First-principles data

| Crystal | Space group | Functional | Result | experiment |
|---|---|---|---|---|
| Cu₃AsSe₄ | P4̄3m, cubic | hybrid DFT (HSE06) | energy of formation -0.2 eV per atom | Cu3AsSe4 (I-42m): formation enthalpy = -150 kJ/mol (at 298 K, by electromotive force measurements) |
| (benzene)tricarbonylchromium | P2₁/m, monoclinic | HSE06+D3 | mean electron mass 2.72 electron masses | - |
| C₁₄H₁₈Br₂At₂N₂ | P1̄, triclinic | hybrid DFT (HSE06) | calculated band gap 3.5 eV | - |
| Ag2CuSn | P4/mmm | LDA (VWN) | density of states within about 0.2 eV of the Fermi level 0.305 states/eV per atom; mean Fermi velocity 10.95 10⁵ m/s | - |